Calculated properties

At the rMS-RPBEl level, MnAuIn (#107) shows a net magnetization of 1.3 μB per atom. At the HISS+SOC level, CoPtIr2Ge2Si6 (Pm) (-3% biaxial strain in the (001) plane) shows a calculated band gap E_g of 0.0 eV. At the PET-OMat-S (machine-learned potential) level, Mn2CoPd9 (P4/mmm) shows a G_H of 55.10 GPa, an isotropic Young's modulus in the Voigt–Reuss–Hill (VRH) scheme of 146.8 GPa, an elastic stiffness coefficient c11 of 185.1 GPa, an elastic stiffness coefficient c12 of 127.0 GPa, an elastic stiffness coefficient c13 of 124.7 GPa and an elastic stiffness coefficient c33 of 183.9 GPa. At the PBEsol level, ordered RbNaAgSb0.5P0.5 (#6) shows an average volume per atom of 28 A^3/atom. According to LAK, Os2Fe4GaSn (#38) has a net magnetization of 1.6 μB per atom. At the PBEsol level, CoAg2Al2 (R3m) (no spin) shows an average volume per atom of 15 A^3/atom. At the PBEsol level, Sr2CoWO6 (Fm-3m) shows an average volume per atom of 12 A^3/atom. In experiments on Sr2CoWO6 (P21/c), the volume is 12.39 Å³/atom (diffraction). According to AM05, VNb2CN2 (#164) has a DOS near E_F (about ±0.2 eV) of 0.601 states/eV per atom. At the HSE06 level, Li3RhO4 (#139) shows a DOS near E_F (about ±0.2 eV) of 0.078 states/eV per atom, a near-E_F spin polarization of -5.66 % and a largest on-site spin moment of 0.968 μ_B. At the PBEsol level, MgGa2Te4 (#40) shows an average volume per atom of 32 A^3/atom. At the HSE06 level, CuInSnTeSe3 (#1) shows a calculated band gap E_g of 1.2 eV. According to r2SCAN, Ti8C2N3 (#12) (-0.75% equibiaxial strain in (001)) has an a of 10.42 Å, a b-axis length of 6.005 Å, a lattice constant c of 5.193 Å, a crystal density of 4.875 g cm⁻³, a mean nearest-neighbour (NN) spacing of 2.081 Å and a distance from nitrogen to the closest atom in its first coordination shell of 2.070 Å.